Calculated properties

Q: What does r2SCAN+rVV10 give for Hf3SeS in Cmcm?
A: The atomic volume is 20.0 A^3/atom.

Task: estimate the DFT (PBEsol) result for Er2BiTe in R-3m.
Answer: atomic volume 30.5 A^3/atom

Q: What does HSE06 hybrid DFT give for LaZrBi in P4/nmm?
A: The atomic volume is 29.2 A^3/atom.

Task: estimate the r2SCAN+SOC result for Pd₃PtAg₂S₆ in P3̄m1 (4 GPa).
Answer: atomic volume 17.6 A^3/atom

Task: estimate the DFT (PBEsol) result for CuAgSn in P4/nmm.
Answer: atomic volume 19.1 A^3/atom

Task: estimate the DFT (PBEsol) result for Mg2Sc6O in Fm-3m.
Answer: atomic volume 20.3 A^3/atom

Q: What does r2SCAN+SOC give for ordered CaS₀.₇₅Se₀.₂₅ in P4/mmm (1.5 GPa)?
A: The atomic volume is 23.3 A^3/atom.

Task: estimate the r2SCAN meta-GGA result for ordered Mg₂Ta₀.₅Nb₀.₅N₃ in Cm (+0.8% equibiaxial strain in (100)).
Answer: atomic volume 13.3 A^3/atom

Task: estimate the r2SCAN meta-GGA result for Zn₃As₂O₈ in P1̄.
Answer: atomic volume 12.1 A^3/atom
In the lab, Zn3As2O8 (P21/c) shows a volume of 13.25 Å³/atom (diffraction).

Task: estimate the DFT (PBEsol) result for lithium niobate-type magnesium metatitanate (-1.5% [0001] uniaxial strain).
Answer: atomic volume 10.1 A^3/atom
As measured, unstrained MgTiO3 (R-3) has a volume of 10.25 Å³/atom (diffraction).

Task: estimate the WC result for Sr₂Au₂ZnSi₅ in Amm2 (+1% [100] uniaxial strain).
Answer: atomic volume 19.6 A^3/atom

Q: What does DFT-LDA give for ordered Ca₂Sb₀.₅As₀.₅ in P4/mmm?
A: The atomic volume is 28.9 A^3/atom.

Q: What does r2SCAN meta-GGA give for TaSiP in P4/nmm?
A: The atomic volume is 15.1 A^3/atom.

Q: What does r2SCAN meta-GGA give for MnHfF₆ in P1̄?
A: The atomic volume is 17.2 A^3/atom.

Task: estimate the HSE06 hybrid DFT result for ordered Sr₂.₅Ca₀.₅Ag₂Zn in C2/m (4 GPa).
Answer: atomic volume 26.8 A^3/atom

Task: estimate the r2SCAN meta-GGA result for V5RuGa2 in P-4m2.
Answer: atomic volume 13.3 A^3/atom